Simulation summary

HgTe (No. 216), under 2 GPa pressure
functional: DFT (PBE)
average volume per atom: 34.9 Å3/atom
observed: HgTe (F-43m) at ambient pressure: volume = 33.85 Å³/atom (diffraction)

orthorhombic LaInO<sub>3</sub>
functional: PBE0@PBE
calculated band gap E<sub>g</sub>: 4.76 eV

Zn<sub>5</sub>S<sub>4</sub>Te (No. 119), (001) in-plane biaxial strain of -3%
functional: DFT-LDA
lattice parameter a: 3.749 angstrom
c-axis length: 28.02 angstrom
crystallographic density D<sub>x</sub>: 4.914 g cm⁻³
average nearest-neighbor distance: 2.319 angstrom
d<sub>min</sub>(Zn–first shell): 2.295 angstrom
largest Zn–ligand distance in the first coordination shell: 2.528 angstrom

Zr<sub>3</sub>CrCo<sub>8</sub> (No. 160)
functional: DFT (PBE)
magnetic moment per atom: 0.74 μB/atom

MgZnSn2O6 (R3), +2.4% biaxial strain in the (0001) plane, other dimensions held
functional: DFT (PBEsol)
average nearest-neighbor distance: 2.070 angstrom
d<sub>min</sub>(Zn–first shell): 2.065 angstrom
largest Zn–ligand distance in the first coordination shell: 2.065 angstrom

VTa (No. 166)
functional: DFT (PBEsol)
crystallographic density D<sub>x</sub>: 12.00 g cm⁻³
average nearest-neighbor distance: 2.774 angstrom
lattice parameter a: 2.891 angstrom
c-axis length: 13.29 angstrom
mean V-site bond distance (CN = 12): 2.833 angstrom

As2Se3 (P21/c)
functional: HSE06@PBE
calculated minimum direct energy gap: 1.836 eV
observed: As2Se3 (phase not stated): smallest direct gap = 2.0 eV (single crystal, 300 K, optical absorption)

AlB3N4 (Pmm2)
functional: MACE-MPA-0 (machine-learned potential)
remark: doubtful: it includes the strain energy of another functional's geometry
ΔE<sub>f</sub>: -0.89 eV atom⁻¹

In<sub>2</sub>NP (No. 115)
functional: DFT (PBEsol)
polycrystalline shear modulus in the Voigt-Reuss-Hill approximation: 35.34 GPa
VRH-averaged elastic modulus E: 93.91 GPa
second-order elastic constant C<sub>11</sub>: 151.8 GPa
second-order elastic constant C<sub>12</sub>: 49.83 GPa
second-order elastic constant C<sub>13</sub>: 75.52 GPa
second-order elastic constant C<sub>33</sub>: 116.8 GPa

In2CrO3 (Pnma)
functional: PBE+U
lattice parameter a: 9.318 angstrom
unit cell dimension b: 3.163 angstrom
c-axis length: 11.48 angstrom

Ir2Pd2Si3Ge (Pm)
functional: PET-OMat-S (machine-learned potential)
polycrystalline shear modulus in the Voigt-Reuss-Hill approximation: 79.75 GPa
VRH-averaged elastic modulus E: 207.7 GPa
Poisson's ratio (Hill): 0.302
longitudinal sound velocity v<sub>l</sub> (polycrystalline): 5.215 km/s
transverse acoustic velocity v<sub>T</sub> in polycrystalline form: 2.778 km/s
elastic-constant Debye temperature T<sub>D</sub>: 373.4 K

Sn<sub>3</sub>SSe<sub>5</sub> (No. 146)
functional: PBE+D3(BJ)
electron effective mass: 0.28 mₑ